First-principles data

tetragonal scheelite BiVO4 in I41/a, Zr at the Bi position, 1-in-4 replacement | HSE06 | computed gap between filled and empty levels: 1.800 eV | net spin moment of the cell: 1 μB | largest spin moment on one atom: 0.786 μB
CoPt3 in Pmmm | r2SCAN | density of states within about 0.4 eV of the Fermi level: 1.014 states/eV per atom | spin polarisation near the Fermi level: -26.02 % | largest spin moment on one atom: 2.258 μB; vs observed: CoPt3 (Pm-3m): ordered moment 1.64 μB (for Co, polarized neutron diffraction)
Rb2K2RhO4 in C2/m | r2SCAN | largest spin moment on one atom: 1.474 μB
orthorhombic BeSiN2 | evGW@r²SCAN | computed widest gap near the Fermi level: 7.081 eV | computed gap between filled and empty levels: 7.081 eV
Cd2HgSe2Te in Imm2 | PBEsol | computed band gap: 0.00 eV
NbRuIr2 in P4/mmm, neutral Nb antisite on the Ru site, calculated in a cell of 32 atoms | HSE06 | density of states within about 0.4 eV of the Fermi level: 0.491 states/eV per atom
Ti8CoNi3 in C2/m | EAM (force field) | shear modulus (Hill average): 35.87 GPa | Young's modulus (Hill average): 97.72 GPa | highest zone-centre vibration of the computed cell: 301.5 cm⁻¹ | energy of mixing from Ti2Co and Ti2Ni in the I4/mmm structure: 0.059 meV/atom | Poisson's ratio (Hill average): 0.362 | longitudinal speed of sound in a polycrystal: 5.460 km/s
Sc4GaAlN2 in P-6m2, (11-20) surface, 8.0 Å film | PBEsol | work function: 2.76 eV